First-principles data

| Compound | Space group | Case | measured | Method | Remark | Result |
|---|---|---|---|---|---|---|
| In7GaGeP7 | No. 1 | middle pair | - | mBEEF | - | theoretical max. energy gap near EF 0.643 eV; theoretical energy gap between occupied and unoccupied states 0.000 eV |
| ordered Sc0.5In0.375Al0.125N | No. 25 | neutral vacant nitrogen site (Va_N) (site 3 of 6), 32-atom cell | - | r²SCAN | doubtful | theoretical max. energy gap near EF 0.473 eV |
| In4Ga2P3As3 | Pm | neutral In-on-Ga antisite (next to 1 As and 3 P), 24-atom cell | - | TASK | - | theoretical max. energy gap near EF 1.200 eV; theoretical energy gap between occupied and unoccupied states 1.200 eV |
| Cs2ReFBr5 | No. 107 | neutral vacant cesium site (Va_Cs), 36-atom cell | - | HSE06 | not the ground state | theoretical max. energy gap near EF 2.205 eV; net spin magnetic moment per cell 11 Bohr magnetons; largest single-site spin moment (m_max) 1.305 Bohr magnetons |
| Zr2Sn3S7Se3 | No. 1 | - | - | r²SCAN+D3(BJ) | - | theoretical max. energy gap near EF 1.097 eV; theoretical energy gap between occupied and unoccupied states 1.097 eV |
| MnTiF6 | No. 148 | - | - | HSE06 | - | theoretical max. energy gap near EF 3.638 eV; theoretical energy gap between occupied and unoccupied states 3.638 eV; largest single-site spin moment (m_max) 4.445 Bohr magnetons |
| SrMoGeO5 | C2/c | - | - | HISS | doubtful | theoretical max. energy gap near EF 2.302 eV |
| Cu2CdSnSe3Te | No. 8 | nickel at the copper position (Ni_Cu), 12.5% Ni | - | HSE06 | doubtful: the moment doesn't fit the electron count, so bands are partly filled on this k-mesh | theoretical max. energy gap near EF 0.446 eV; theoretical energy gap between occupied and unoccupied states 0.000 eV; net spin magnetic moment per cell 2 Bohr magnetons; largest single-site spin moment (m_max) 1.499 Bohr magnetons |
| NaAgN2O4 | No. 43 | - | - | r²SCAN | - | theoretical max. energy gap near EF 2.237 eV; theoretical energy gap between occupied and unoccupied states 2.237 eV |
| RaB₂PbO₆ | R3̄ | zinc-on-boron substitution, 1 in 8 | - | HSE06 | - | theoretical max. energy gap near EF 1.980 eV; theoretical energy gap between occupied and unoccupied states 0.747 eV; net spin magnetic moment per cell 1 Bohr magnetons; largest single-site spin moment (m_max) 0.241 Bohr magnetons |
| InB3N4 | P3m1 | neutral N vacancy (site 1 of 4), 32-atom cell | - | HSE06 | - | theoretical max. energy gap near EF 1.625 eV; theoretical energy gap between occupied and unoccupied states 0.000 eV |
| BaCaCdSb2 | No. 36 | - | - | HLE17 | - | theoretical max. energy gap near EF 0.810 eV; theoretical energy gap between occupied and unoccupied states 0.810 eV |
| zincblende BeSe | - | - | band gap 4.0 eV | r²SCAN | - | theoretical max. energy gap near EF 3.125 eV; theoretical energy gap between occupied and unoccupied states 3.125 eV |
| Ga3AlB4N8 | Cm | neutral Ga vacancy (site 1 of 2), 32-atom cell | - | HSE06 | doubtful: the moment doesn't fit the electron count, so bands are partly filled on this k-mesh | theoretical max. energy gap near EF 1.508 eV; theoretical energy gap between occupied and unoccupied states 0.000 eV; net spin magnetic moment per cell 2 Bohr magnetons; largest single-site spin moment (m_max) 0.581 Bohr magnetons |
| Ba3SrNb2O9 | No. 164 | - | - | evGW@r²SCAN | - | theoretical max. energy gap near EF 5.272 eV; theoretical energy gap between occupied and unoccupied states 5.272 eV |
| Cu2MnGeS4 | I-42m | Cd substituting for Cu, 1 in 8 | undoped Cu2MnGeS4 (Pmn21): band gap 1.9 eV | sX-LDA | doubtful: the moment doesn't fit the electron count, so bands are partly filled on this k-mesh | theoretical max. energy gap near EF 1.542 eV; theoretical energy gap between occupied and unoccupied states 0.000 eV; net spin magnetic moment per cell 19.52 Bohr magnetons; largest single-site spin moment (m_max) 4.637 Bohr magnetons |
| ordered W0.5Mo0.5S0.5Se1.5 | No. 25 | - | - | evGW0@r²SCAN | - | theoretical max. energy gap near EF 1.335 eV; theoretical energy gap between occupied and unoccupied states 1.335 eV |
| Na5InO4 | No. 59 | sulfur at the oxygen position (S_O) (site 1 of 2), 1 in 16 | - | r²SCAN+D3(BJ) | - | theoretical max. energy gap near EF 2.307 eV; theoretical energy gap between occupied and unoccupied states 2.307 eV |
| CoC6N6H3 | No. 162 | - | - | HSE06 | - | theoretical max. energy gap near EF 6.739 eV; theoretical energy gap between occupied and unoccupied states 6.739 eV |
| In6GaP4As3 | No. 1 | - | - | HISS | - | theoretical max. energy gap near EF 1.438 eV; theoretical energy gap between occupied and unoccupied states 1.438 eV |
| Ba3V2O8 | No. 166 | arsenic at the oxygen position (As_O) (5-fold site), 1 in 16 | undoped Ba3V2O8 (R-3m): band gap 3.57 eV (powder, UV-vis diffuse reflectance) | r²SCAN+D3(BJ) | - | theoretical max. energy gap near EF 1.245 eV; theoretical energy gap between occupied and unoccupied states 0.568 eV |
| In7P4As3 | No. 8 | mercury at the indium position (Hg_In) (site 3 of 7), 4.76% Hg | - | HSE06 | - | theoretical max. energy gap near EF 0.781 eV; theoretical energy gap between occupied and unoccupied states 0.000 eV |
| K5CoSeO2 | No. 123 | neutral vacant cobalt site (Va_Co), 36-atom cell | - | r²SCAN | - | theoretical max. energy gap near EF 1.055 eV; theoretical energy gap between occupied and unoccupied states 0.000 eV |
| half-Heusler HfIrSb | - | - | - | HSE06 | - | theoretical max. energy gap near EF 1.659 eV; theoretical energy gap between occupied and unoccupied states 1.659 eV |